* PdHfSi, (001) surface slab, ≈11 Å thick, Si → Pb substitution at the outermost Si sites: WC WF 4.05 eV
* In6TeSe3S2, I substituting for S in a sheet, 1 in 6: PBE+D4 (remark: doubtful) WF 3.89 eV
* C54 TiGe2 (Fddd), (001) face, slab thickness = 6.5 Å: DFT (PBEsol) WF 4.14 eV
* orthorhombic NiPtSi2 (Pmn21), (100) face, slab thickness = 5.3 Å: DFT (PBEsol) WF 4.59 eV
* hcp Ti, (0001) face, slab thickness = 6.9 Å: DFT (LDA) WF 4.72 eV [measured: work function = 4.45 eV ((0001) face)]
* tetragonal CrMoB2 (I41md), (110) face, slab thickness = 6.4 Å: DFT (PBE) (remark: doubtful) WF 4.78 eV
* hcp Ir (P63/mmc), (10-10) face, slab thickness = 7.1 Å: DFT (PBE) WF 5.40 eV [measured: Ir (A1 (fcc), Fm-3m): work function = 5.03 eV (thermionic emission)]
* rock-salt ZrN, (001) face, slab thickness = 11.5 Å: DFT (PBE) WF 2.36 eV [measured: ZrN (Fm-3m): work function = 3.9 eV]
* rhombohedral GeIn2Te4 (R3m), 2D sheet, 2-layer-thick film: rev-vdW-DF2 (remark: doubtful) WF 5.31 eV
* orthorhombic NiSb2 (Pnnm), (100) face, slab thickness = 7.8 Å: DFT (LDA) WF 4.55 eV
* rhombohedral InYP2 (R-3m), (11-20) face, slab thickness = 6.0 Å: DFT (PBE) WF 4.16 eV
* hexagonal AlSc2 (P63/mmc), (10-10) face, slab thickness = 4.2 Å: DFT (LDA) WF 3.04 eV
* orthorhombic ordered PtGe0.5Si0.5 (Pmc21), (010) face, slab thickness = 12.0 Å: DFT (PBEsol) WF 4.71 eV
* PtNiGe2 (P21/c), (010) surface, 14.8 Å film: DFT (r2SCAN) WF 4.74 eV
* TiTaSi4 (F222), (110) surface, 6.2 Å film: DFT (PBEsol) WF 4.28 eV
* orthorhombic BiInAg (Imm2), (100) face, slab thickness = 8.0 Å: DFT (r2SCAN) WF 4.05 eV
* In (P63/mmc), (10-10) surface, 11.4 Å film: PBE+rVV10L WF 3.92 eV [measured: In (tetragonal, I4/mmm): work function = 4.12 eV]
* ordered Hf0.5Zr0.5S2, Ta_Hf in a sheet, 16.7% Ta doping: DFT (r2SCAN) WF 5.26 eV
* orthorhombic Zr3CN2 (Immm), (010) face, slab thickness = 4.6 Å: DFT (LDA) WF 2.57 eV
* Hf, (10-10) surface slab, ≈11 Å thick, Hf → W substitution at the outermost Hf sites: DFT (r2SCAN) WF 4.72 eV
* monoclinic FeNi (C2/m), (100) face, slab thickness = 12.4 Å: DFT (PBE) WF 4.85 eV
* monoclinic TiWHf2C4 (C2/m), (010) face, slab thickness = 7.9 Å: DFT (PBEsol) WF 3.82 eV
* epsilon-SnCu3 (Pmmn), (100) face, slab thickness = 8.5 Å: DFT (r2SCAN) WF 4.68 eV
* orthorhombic IrWO4 (Cmmm), (010) face, slab thickness = 6.7 Å: DFT (PBE) WF 5.51 eV